Computed values

According to PBEsol+DMFT, substitutional molybdenum on the indium site (MoIn) in β-InSe (1/16 substitution) has a largest lasting moment of a d shell in the paramagnet of 2.565 μB and a largest instantaneous moment of a d shell of 2.937 μB.
At the BEEF-vdW level, the (100) surface of WPt4Cu3 (I4/mmm) (9.7 Å film) shows a density of states within about 0.2 eV of the Fermi level of 0.676 states/eV per atom.
At the DFT (r2SCAN) level, TiNiSi-type MnCoSi shows a volume of 12.0 Å³/atom. In experiments on MnCoSi (Pnma), the volume is 12.27 Å³/atom (diffraction).
According to SOGGA11, substitutional aluminum on the tellurium site (AlTe) (6-fold site) in Te4O9 (R-3) (1/8 substitution) (remark: doubtful: it includes the strain energy of another functional's geometry) has a substitution energy of -1.34 eV.
According to DFT-PBEsol, a neutral cobalt-on-niobium antisite defect (CoNb) (next to 1 Co and 7 Mo) in Nb6Mo5Co (C2/m) (24-atom host supercell) has a density of states within about 0.4 eV of the Fermi level of 0.800 states/eV per atom, a spin polarisation near the Fermi level of 1.00 %, a net spin moment of the cell of 1.838 μB and a largest spin moment on one atom of 1.143 μB.
According to PET-OMat-S (machine-learned potential), ordered ZnSe0.25Te0.25S0.5 (Cm) has a bulk modulus of 56 GPa.
At the WC level, the (11-20) facet of AlNbC2 (R-3m) (4.7 Å slab) shows a work function of 4.25 eV.
According to DFT (r2SCAN), the (001) facet of MgZr2N3 (Pnma) (4.8 Å slab) has a surface energy of 2.87 J/m2.
At the HSEsol level, the (100) facet of TiRuAgAl (I-4m2) (3.7 Å slab) (remark: doubtful) shows a density of states within about 0.2 eV of the Fermi level of 0.303 states/eV per atom.
According to DFT (r2SCAN), substitutional platinum on the silver site (PtAg) in AgAlO2 (P63/mmc) (1/8 substitution) has a lattice constant a of 2.871 Å, a lattice constant c of 12.24 Å, a mean distance from the doped site to its 2 nearest neighbours of 2.063 Å and a change in volume per atom of -0.692 %.
According to PET-OMAD-S (machine-learned potential), Ta4CS5 (C2/m) has a shear modulus (Hill average) of 59.19 GPa, a Young's modulus (Hill average) of 148.0 GPa, a Poisson's ratio (Hill average) of 0.250, a longitudinal speed of sound in a polycrystal of 4.441 km/s, a transverse speed of sound in a polycrystal of 2.562 km/s and an elastic Debye temperature of 332.6 K.
At the DFT (r2SCAN) level, BaSr2Zn3O6 (C2) shows a shear modulus (Hill average) of 33.15 GPa, a Young's modulus (Hill average) of 89.25 GPa, an energy of mixing from BaZnO2 and SrZnO2 in the P3121 structure of 1.477 meV/atom, a Poisson's ratio (Hill average) of 0.346, a longitudinal speed of sound in a polycrystal of 5.141 km/s and a transverse speed of sound in a polycrystal of 2.494 km/s.
According to HISS, a neutral gallium vacancy defect (VGa) (next to 1 Ga, 2 S and 1 Te) in a sheet of ordered GaTe0.5S0.5 (32-atom host supercell) (remark: doubtful) has an electron affinity of 6.08 eV.
At the DFT (LDA) level, the (110) facet of VPd (P4/mmm) (9.4 Å slab) shows a calculated band gap of 0.00 eV.
According to HISS, substitutional zinc on the indium site (ZnIn) in ScCd3InO6 (R3m) (1/4 substitution) (remark: doubtful: this method may have relaxed the cell to another structure than the given one) has a calculated widest gap near the Fermi level of 2.055 eV and a largest spin moment on one atom of 0.315 μB.
At the vdW-DF level, the (110) facet of Sc2PtSn (P4/mmm) (4.6 Å slab) shows a density of states within about 0.2 eV of the Fermi level of 0.864 states/eV per atom.
At the SOGGA11 level, a neutral antimony vacancy defect (VSb) (site 2 of 3) in ordered In0.25Ga0.75As0.25Sb0.75 (Pmm2) (vs. pure elements, 32 atoms/cell) (remark: doubtful: it includes the strain energy of another functional's geometry) shows a formation energy of 1.34 eV.
At the DFT (r2SCAN) level, a neutral Sc vacancy in ScInGaN3 (Cc) (36-atom cell) shows a net spin moment of the cell of 3 μB and a largest spin moment on one atom of 0.675 μB.
According to r²SCAN+SOC, a neutral yttrium vacancy defect (VY) (site 2 of 3) in Y5RhAu4 (P4/mmm) (vs. pure elements, 40 atoms/cell) (remark: doubtful: it includes the strain energy of another functional's geometry) has a formation energy of 2.42 eV.
According to DD-RSH-CAM, 2H-WSe2 (P63/mmc) has a calculated widest gap near the Fermi level of 1.493 eV and a calculated gap between filled and empty levels of 1.493 eV. In experiments on it, the band gap is 1.2 eV (n-type).
According to MACE-MPA-0 (machine-learned potential), RbBa2TaO5 (Immm) has a lowest optical phonon at the zone centre (negative if imaginary) of -77.60 cm⁻¹.
At the DFT-PBEsol level, substitutional nitrogen on the sulfur site (NS) in ordered Cd0.25Zn0.75S0.5Se0.5 (P-4m2) (1/8 substitution) shows a substitution energy of 3.17 eV.
According to r²SCAN+SOC, a neutral arsenic vacancy defect (VAs) (7-fold site) in HfZrTiPd2Ni2As4 (Pm) (vs. pure elements, 44 atoms/cell) (remark: doubtful: it includes the strain energy of another functional's geometry) has a formation energy of 3.25 eV.
According to DFT (r2SCAN), the (10-10) facet of LuPdAl (P-62m) (12.4 Å slab) (remark: doubtful) has a density of states within about 0.2 eV of the Fermi level of 0.661 states/eV per atom.
According to DFT-PBEsol, the (100) facet of MnCo5Zn2 (I4/mmm) (4.0 Å slab) has a density of states within about 0.2 eV of the Fermi level of 1.021 states/eV per atom, a spin polarisation near the Fermi level of -64.54 % and a largest spin moment on one atom of 3.662 μB.
At the r²SCAN+SOC level, the (110) surface of BeZnTe2 (I-42d) (10.3 Å film) shows an ionization potential of 5.34 eV.
At the DFT (r2SCAN) level, a (001) film of BaIr4In6 (about 10 Å thick (on the ordered crystal's own axes), with Ga for the outermost In) shows a calculated band gap of 0.00 eV.
According to hybrid DFT (HSE06), Al3GaGe2O10 (Pnn2) has an onset of strong absorption (10 per μm) of 6.864 eV, a reflectance at 589 nm of 6.215 %, a refractive index at 589 nm of 1.664, an extinction coefficient at 589 nm of 0.000, a refractive index at 193 nm of 1.926 and an extinction coefficient at 193 nm of 0.070.
At the BEEF-vdW level, Pd3Ag2Hg2 (C2/c) shows a density of states within about 0.4 eV of the Fermi level of 0.324 states/eV per atom.
At the HISS level, substitutional platinum on the gold site (PtAu) in BaAuGe (P213) (doped with 25% platinum) shows a density of states within about 0.4 eV of the Fermi level of 0.377 states/eV per atom.
According to DFT (r2SCAN), La3IrPd2Sn3 (P-62m) has a lattice constant a of 7.668 Å and a lattice constant c of 4.194 Å.
According to hybrid DFT (HSE06), substitutional tin on the indium site (SnIn) (site 1 of 5) in In5AlP2As4 (P1) (1/15 substitution) has a calculated gap between filled and empty levels of 0.000 eV.